First-principles data

Cu5NiZn2 in Pmmm by PET-OMat-S (machine-learned potential) => enthalpy of formation -0.06 eV per atom
C2CuN2Se2 in C2/m by r2SCAN+D3(BJ) => volume per atom 17.7 Å^3/atom
C3H12GaN in R3m, external pressure of 8 GPa by HSEsol => calculated min. direct gap 6.647 eV
AsCsK2O4 in I-42m by HSE06 hybrid DFT => unit cell dimension a 6.407 Å, length of lattice vector c 8.038 Å, crystallographic density Dx 3.523 g cm⁻³, average nearest-neighbor distance 2.134 Å
MnB2 (manganese diboride) in P6/mmm by DFT (PBEsol) => DOS within ~0.4 eV of EF 0.272 states/eV per atom, highest spin magnetic moment among all atomic sites 2.172 Bohr magnetons [lab value: ordered moment = 2.6 μB (for Mn, by neutron diffraction)]
PtS6TiV in Cm, -1% biaxial strain parallel to (010) by PBEsol+DMFT => largest long-lived d-shell local moment in the paramagnetic state 0.869 Bohr magnetons, maximum equal-time d-shell moment 1.907 Bohr magnetons, effective mass enhancement 1.797
Pb5SrTe6 in C2/m by PET-OMat-S (machine-learned potential) => volume per atom 36.0 Å^3/atom
Au3TeO3F3 in R3 by HSE06 hybrid DFT (remark: without LO-TO splitting) => top zone-centre optical mode 678 cm-1
CdMgSe5Zn3 in Imm2 by PET-MAD-S 1.6 (machine-learned potential) => G_VRH 23.38 GPa, modulus of elasticity (Hill average) 61.45 GPa, VRH Poisson's ratio 0.314, isotropic aggregate VP 4.189 km/s, S-wave velocity of the polycrystalline material 2.180 km/s, elastic Debye temperature θD 249.9 K
Cl6CrCs2Pb in Fm-3m, magnetic moments reversed on every other (001) plane by HSE06 hybrid DFT => calculated E_gap 0.00 eV
CrF6Nb in P4/mmm, cell parameters taken from NbMoF6 by r2SCAN meta-GGA => DOS within ~0.2 eV of EF 0.423 states/eV per atom, spin polarisation near the Fermi level 17.44 %, highest spin magnetic moment among all atomic sites 3.585 Bohr magnetons
Heusler Fe2MnSi, +3% (001) biaxial strain, out-of-plane dimension fixed by HSE06 hybrid DFT => calculated E_gap 0.00 eV